When orthorhombic CaO6SrTi2 (Pmm2, #25) (+2.25% uniaxial deformation along [100], cell otherwise fixed) is calculated with r2SCANh, the calculated bandgap is 3.28 eV.
When unstrained SnZr3 (A15, Pm-3n) is measured, the band gap is 0 eV (a metal, no gap). When cubic SnZr3 (Fm-3m, #225) (+4.5% uniaxial deformation along [111], cell otherwise fixed) is calculated with r2SCAN, the calculated bandgap is 0.00 eV.
Measurements on GeO2 (P42/mnm) find a band gap of 4.68 eV (rutile). We ran GW (G0W0 from PBE) on rutile GeO2 (P42/mnm) and found that its calculated bandgap is 2.76 eV.
In experiments on Cs2Te (Pnma), the band gap is 3.3 eV. When hexagonal cesium telluride (P6_3/mmc, #194) is calculated with B3LYP, the calculated bandgap is 3.16 eV.
Measurements on unstrained PtSi (B31, Pnma) find a band gap of 0 eV (a metal, no gap). We ran PBE on orthorhombic platinum silicide ((001)-plane biaxial strain: +2.4%, cell clamped out of plane) and found that its calculated bandgap is 0.00 eV.
When trigonal Al2GaSb3 (P3m1, #156) (+2.4% uniaxial deformation along [0001], cell otherwise fixed) is calculated with HSE06@PBE, the calculated bandgap is 0.84 eV.
We ran SCAN on SnSi3 (R3m) (-1.5% uniaxial strain along [0001]) and found that its calculated bandgap is 0.37 eV.
We ran PBEsol on an atomically thin sheet of S4SnTa (constrained to the TaSnSe4 lattice) and found that its calculated bandgap is 0.00 eV.
We ran PBE on Ti3ZrO8 (Pm) and found that its calculated bandgap is 2.82 eV.
We ran HSE06@PBE on orthorhombic ordered Ge0.5Si0.5O2 (Cmmm, #65) (constrained to the SnSiO4 lattice) and found that its calculated bandgap is 2.89 eV.
We ran PBE on tetragonal InN4ScY2 (I4/mmm, #139) (ε_biax = +2% in the (110) plane) and found that its calculated bandgap is 0.15 eV.
As measured, unstrained Ge2Pd2Sr (I4/mmm) has a band gap of 0 eV (a metal, no gap). We ran PW91 on tetragonal Ge2Pd2Sr (I4/mmm, #139) (constrained to the SrNi2Ge2 lattice) and found that its calculated bandgap is 0.00 eV.
When orthorhombic GeO2SiSr6 (Imm2, #44) is calculated with HSE06@PBE, the calculated bandgap is 0.73 eV.
In experiments on unstrained RuSe2 (pyrite, Pa-3), the optical gap is 1.0 eV (polycrystal). When orthorhombic ruthenium diselenide (Pnnm, #58) (-2.4% uniaxial deformation along [010], cell otherwise fixed) is calculated with TASK, the calculated bandgap is 0.87 eV.
We ran PW91 on rhombohedral ordered Ga0.5In1.5O3 (R-3, #148) and found that its calculated bandgap is 1.20 eV.
We ran RPBE on a sheet of HfSnSe2Te2 (-1.5% biaxial strain in its plane) and found that its calculated bandgap is 0.00 eV.
We ran PBEsol on BaGa2ZrO6 (R32) and found that its calculated bandgap is 2.62 eV.
We ran PBEsol on tetragonal O9Pb3SnTi2 (P4/mmm, #123) (P = 6 GPa) and found that its calculated bandgap is 1.69 eV.
When hexagonal GaGe2Nb (P6_3mc, #186) (constrained to the GaVGe2 lattice) is calculated with r2SCAN, the calculated bandgap is 0.00 eV.
When ZrTa2N3 (I4/mmm) is calculated with MS2, the calculated bandgap is 0.00 eV.
We ran HSE06@PBE on LuNbO4 (P-4m2) and found that its calculated bandgap is 3.93 eV.
When TiGeSiO6 (P2) is calculated with PBE0, the calculated bandgap is 6.77 eV.
Measurements on Ba2BiNbO6 (double perovskite, R-3) find a band gap of 2.8 eV (film, 300 K, UV-vis-NIR absorption). When orthorhombic Ba2BiNbO6 (Pmm2, #25) is calculated with rVV10, the calculated bandgap is 1.44 eV.
We ran PBE0@PBE on tetragonal AlInLi2Se4 (I-4, #82) and found that its calculated bandgap is 3.82 eV.